- iron diantimonide (FeSb2) (No. 58), initial symmetry Pnnm: PBEsol mean atomic volume 19.3 Å³ per atom [measured: volume 20.32 Å³/atom (diffraction)]
- Ga2TeSe, freestanding sheet, in-plane uniaxial ε = -1%, ⊥ shortest lattice translation: PBEsol energy relative to the unstrained structure 0.753 meV/atom, σ2D (uniaxial, tensile positive) -0.646 N/m
- TiSnGe2O8 (Cmmm): PBEsol static dielectric constant κ 22.7
- AsTaF8 (No. 65): HSE06@PBE calculated minimum direct band gap 4.553 eV
- GeSi3O8 (C2): PET-OMat-S (machine-learned potential) mean atomic volume 15.3 Å³ per atom
- GaSc3N4 (No. 123): PBE calculated band-gap energy 0.23 eV
- NbBiPb2O6 (No. 123): PBE mean atomic volume 15.9 Å³ per atom
- SnGe2 (No. 164): PBEsol (remark: doubtful) density of states within about 0.2 eV of the Fermi energy 0.059 states/eV per atom
- β-tin nitride: LDA second-order elastic constant C33 293.9 GPa, second-order elastic constant C44 41.37 GPa
- WSSe, sheet: MS2 (remark: doubtful) IP 5.21 eV
- gold(I) chloride (AuCl) (No. 186): PBEsol mean atomic volume 21.8 Å³ per atom
- zinc metastannate (ZnSnO3) (No. 160): SevenNet-l3i5+D3(BJ) (machine-learned potential) Voigt–Reuss–Hill shear modulus 35.09 GPa, VRH-averaged elastic modulus E 97.72 GPa, second-order elastic constant C11 217.9 GPa, second-order elastic constant C12 154.9 GPa, second-order elastic constant C13 127.8 GPa, second-order elastic constant C33 155.2 GPa
- TaMo (Cmmm): revPBE mean atomic volume 17.1 Å³ per atom
- AlCoAgTi (No. 99): PBE calculated density 6.851 g cm⁻³, average nearest-neighbor distance 2.579 Å, lattice parameter a 2.876 Å, c lattice constant 7.083 Å, ⟨dNN⟩ (Ag site, 14-fold coordination) 2.981 Å
- ThCr2Si2-type Co2LaP2, AFM stacking of FM (100) layers: AM05 density of states within about 0.4 eV of the Fermi energy 0.795 states/eV per atom, maximum local spin moment 0.000 Bohr magnetons, relative energy (reference: run with ferromagnetic initial moments) 0.02 meV per Co atom [measured: Co2LaP2 (tetragonal ThCr2Si2-type, I4/mmm): ordered moment 0.44 μB (for Co, neutron powder diffraction)]
- LiInSe (No. 123): PBEsol density of states within about 0.2 eV of the Fermi energy 0.365 states/eV per atom
- AlGa3SbP3 (R3m), on the lattice of AlGa3AsP3: PBEsol average nearest-neighbor distance 2.363 Å, ⟨dNN⟩ (Sb site, 4-fold coordination) 2.510 Å
- Ni7CoGe4Si4 (No. 6), +2% (010) biaxial strain: LDA density of states within about 0.4 eV of the Fermi energy 0.321 states/eV per atom
- Bi3LaO8 (No. 8), +4.5% (100) biaxial strain: r²SCAN ⟨σ∥⟩ (tension positive) 7.048 GPa
- FeRuTi2O6 (No. 146), ε_[11-20] = -2.25%, uniaxial: PBEsol mean atomic volume 9.5 Å³ per atom
- HfTiCN (No. 6), ε_[001] = +1.6%, uniaxial: PBEsol density of states within about 0.4 eV of the Fermi energy 0.296 states/eV per atom, energy relative to the unstrained structure 3.907 meV/atom, axial stress under uniaxial loading (tensile positive) 7.368 GPa
- Zr3SrO6 (No. 155), at 15 GPa: LDA (remark: doubtful: the gap is so narrow that the bands may be crossed or inverted) calculated band-gap energy 0.07 eV
- AlIn2As3 (No. 6), ε_[100] = -1.2%, uniaxial: r²SCAN hole effective mass (harmonic mean over directions) 0.148 m₀, energy relative to the unstrained structure 1.074 meV/atom, axial stress under uniaxial loading (tensile positive) -1.065 GPa
- SrBiO2I (Cmcm), +1% biaxial strain in the (010) plane: PBEsol lowest optical-branch frequency at the BZ center (negative for an imaginary mode) 53.00 1/cm, ε∞ (isotropic average) 5.064, zero-frequency electronic refractive index (directional average) 2.250